DFT (r2SCAN) run on Cd5HgS4Se2 (space group P3m1), Ag substituting for Hg, 1 in 4 (remark: doubtful: the moment doesn't fit the electron count, so bands are partly filled on this k-mesh) finished: calculated maximum gap around the Fermi energy = 0.729 eV, calculated highest occupied to lowest unoccupied eigenvalue gap = 0.000 eV
r²SCAN0 run on gamma-gallium selenide (space group R3m, #160), In atom occupying a Ga lattice site (In_Ga) (site 2 of 2), substitution level 1/14 finished: calculated maximum gap around the Fermi energy = 2.715 eV, calculated highest occupied to lowest unoccupied eigenvalue gap = 2.715 eV [measured: undoped GaSe (R3m): band gap 2.0 eV]
DFT (PBEsol) run on HgCdBeS3 (space group P3m1, #156), neutral S antisite on the Hg site (S_Hg), supercell size: 24 atoms finished: calculated maximum gap around the Fermi energy = 0.648 eV, calculated highest occupied to lowest unoccupied eigenvalue gap = 0.184 eV
r²SCAN50 run on double perovskite lanthanum zinc titanate, Cl atom occupying an O lattice site (Cl_O) (site 3 of 3), substitution level 1/24 (remark: doubtful) finished: calculated maximum gap around the Fermi energy = 6.053 eV [measured: undoped La2ZnTiO6 (P21/c): band gap 3.9 eV (powder, diffuse reflectance)]
hybrid DFT (HSE06) run on Cd3Hg3SeTe5 (space group P1) finished: calculated maximum gap around the Fermi energy = 0.432 eV, calculated highest occupied to lowest unoccupied eigenvalue gap = 0.432 eV
hybrid DFT (HSE06) run on Sr3B2O6 (space group R-3c, #167) finished: calculated maximum gap around the Fermi energy = 6.209 eV, calculated highest occupied to lowest unoccupied eigenvalue gap = 6.209 eV
hybrid DFT (HSE06) run on MgO (space group P3m1), N substituting for O (site 4 of 6), 1 in 24 (remark: doubtful) finished: calculated maximum gap around the Fermi energy = 2.334 eV [measured: undoped MgO (rocksalt, Fm-3m): band gap 7.77 eV (300 K)]
r²SCANh run on CaCsCO3F (space group P-62m, #189), Ge atom occupying a C lattice site (Ge_C) (site 2 of 2), substitution level 1/6 finished: calculated maximum gap around the Fermi energy = 4.949 eV, calculated highest occupied to lowest unoccupied eigenvalue gap = 4.949 eV